| formula | space group | system | functional | volume per atom [Å³/atom] | observed |
|---|---|---|---|---|---|
| GaIn₃N₄ | Amm2, no. 38 | external pressure of 6 GPa | PBE | 14 | - |
| SnSi₃C₆ | R3m, no. 160 | - | rev-vdW-DF2 | 11 | - |
| Al₂CS | R3m, no. 160 | (0001)-plane biaxial strain: -1.2% | PBEsol | 15 | - |
| SbAsTa₂O₈ | P1, no. 1 | - | r²SCAN | 13 | - |
| CsPtGe3 | I4mm | - | PBEsol | 22 | - |
| Li2VF5 | C2/c | - | PBE+U | 11 | - |
| Sn₃GeO₈ | I4̄2m, no. 121 | (001)-plane biaxial strain: -1.2% | PBEsol | 11 | - |
| AgLi | P3m1, no. 156 | uniaxially strained by +3% along [112̄0] | PET-OMat-S (machine-learned potential) | 18 | unstrained AgLi (Pm-3m): volume 15.90 Å³/atom (diffraction) |
| Mg2SSe | P-4m2 | - | PBEsol | 24 | - |
| Pb₂SnSeTe₂ | P3̄m1, no. 164 | uniaxially strained by +1.2% along [112̄0] | SevenNet-0 (machine-learned potential) | 33 | - |
| ZrSeS | P3m1, no. 156 | - | r2SCAN+D3(BJ) | 24 | - |
| ZnMgO₂ | R3m, no. 160 | (0001)-plane biaxial strain: +0.8% | rigid-ion Morse (force field) | 12 | - |